DFT results

PBEsol gives cotunnite-type CaH₂ (Pnma, orthorhombic) (remark: without LO-TO splitting) a highest phonon wavenumber at q = 0 (without LO–TO splitting) of 1141 cm⁻¹.
PET-OMat-S (machine-learned potential) gives In2AlGaN3As (Cm) (remark: without LO-TO splitting) a highest phonon wavenumber at q = 0 (without LO–TO splitting) of 625 cm⁻¹.
PBEsol predicts that CuAu-ordered AgInSe₂ (P4̄m2, tetragonal) (remark: without LO-TO splitting) has a highest phonon wavenumber at q = 0 (without LO–TO splitting) of 204 cm⁻¹. Experiment gives AgInSe2 (I-42d) a highest zone-centre phonon of 219 cm⁻¹ (single crystal, polarised far-infrared reflectivity at room temperature).
PBEsol predicts that Mg₄SSeTe₂ (P4̄2m, tetragonal) (-0.5% biaxial strain in the (001) plane) (remark: without LO-TO splitting) has a highest phonon wavenumber at q = 0 (without LO–TO splitting) of 306 cm⁻¹.
EAM (force field) gives FeNi₇ (Cmmm, orthorhombic) (remark: without LO-TO splitting) a highest phonon wavenumber at q = 0 (without LO–TO splitting) of 318 cm⁻¹.
PBEsol predicts that ScInAl₂N₄ (P2/m, monoclinic) (remark: without LO-TO splitting) has a highest phonon wavenumber at q = 0 (without LO–TO splitting) of 657 cm⁻¹.
PET-OMat-S (machine-learned potential) gives WMoN₂ (Pmma, orthorhombic) (remark: without LO-TO splitting) a highest phonon wavenumber at q = 0 (without LO–TO splitting) of 603 cm⁻¹.
PET-OMAD-S (machine-learned potential) predicts that YMo₄N₅ (P4/mmm, tetragonal) (remark: without LO-TO splitting) has a highest phonon wavenumber at q = 0 (without LO–TO splitting) of 773 cm⁻¹.
PET-OMAD-S (machine-learned potential) predicts that Ga2AlNAs2 (I-4m2) (remark: without LO-TO splitting) has a highest phonon wavenumber at q = 0 (without LO–TO splitting) of 452 cm⁻¹.
SevenNet-0 (machine-learned potential) gives Ti₃Co₃Ge₂Si (P6̄, hexagonal) (remark: without LO-TO splitting) a highest phonon wavenumber at q = 0 (without LO–TO splitting) of 354 cm⁻¹.
MACE-MPA-0+D3(BJ) (machine-learned potential) gives beta-GaS (P63/mmc) (remark: without LO-TO splitting) a highest phonon wavenumber at q = 0 (without LO–TO splitting) of 356 cm⁻¹. In the lab, it shows a highest zone-centre phonon of 360.7 cm⁻¹ (β, 293 K, A1g, Raman-active modes, Raman scattering).
PBEsol gives Pb₂ZrTiO₆ (P4/mmm, tetragonal) (remark: without LO-TO splitting) a highest phonon wavenumber at q = 0 (without LO–TO splitting) of 794 cm⁻¹.
CHGNet 0.3.0 (machine-learned potential) predicts that Ti (P6/mmm, hexagonal) (remark: without LO-TO splitting) has a highest phonon wavenumber at q = 0 (without LO–TO splitting) of 81 cm⁻¹.
GFN1-xTB (tight binding) gives Ga₃AlAs₄ (P3m1, trigonal) (remark: without LO-TO splitting) a highest phonon wavenumber at q = 0 (without LO–TO splitting) of 329 cm⁻¹.
PET-OMAD-S (machine-learned potential) gives HfPd (Cmcm, orthorhombic) (on the lattice of HfAl) (remark: without LO-TO splitting) a highest phonon wavenumber at q = 0 (without LO–TO splitting) of 178 cm⁻¹.
PET-OMat-S (machine-learned potential) predicts that Sn₄GeSTe₄ (R3m, rhombohedral) (remark: without LO-TO splitting) has a highest phonon wavenumber at q = 0 (without LO–TO splitting) of 196 cm⁻¹.
PBE predicts that InGa₂AlO₆ (R3, rhombohedral) (remark: without LO-TO splitting) has a highest phonon wavenumber at q = 0 (without LO–TO splitting) of 641 cm⁻¹.
PBE gives ScGaO₃ (R3c, rhombohedral) (on the lattice of InGaO3) (remark: without LO-TO splitting) a highest phonon wavenumber at q = 0 (without LO–TO splitting) of 584 cm⁻¹.
PET-OMat-S (machine-learned potential) predicts that α-WO₃ (P4/nmm, tetragonal) (remark: without LO-TO splitting) has a highest phonon wavenumber at q = 0 (without LO–TO splitting) of 985 cm⁻¹.
PET-MAD-S 1.6 (machine-learned potential) predicts that HfTaAlC (P3̄m1, trigonal) (remark: without LO-TO splitting) has a highest phonon wavenumber at q = 0 (without LO–TO splitting) of 624 cm⁻¹.
MACE-MPA-0 (machine-learned potential) gives In3Li5O4 (C2/m) (remark: doubtful: it relaxed to a cell whose proportions differ from the given one's by over 8%; without LO-TO splitting) a highest phonon wavenumber at q = 0 (without LO–TO splitting) of 945 cm⁻¹.
PBEsol gives Ga2AlAs3 (Imm2) (+4.5% biaxial strain in the (001) plane) (remark: without LO-TO splitting) a highest phonon wavenumber at q = 0 (without LO–TO splitting) of 330 cm⁻¹.
MACE-MPA-0 (machine-learned potential) predicts that Pb₂Ti₂P₃Cl₃ (P6̄m2, hexagonal) (remark: without LO-TO splitting) has a highest phonon wavenumber at q = 0 (without LO–TO splitting) of 324 cm⁻¹.
PBE gives SrZrO₃ (I4/mcm, tetragonal) (on the lattice of SrTiO3) (remark: without LO-TO splitting) a highest phonon wavenumber at q = 0 (without LO–TO splitting) of 962 cm⁻¹.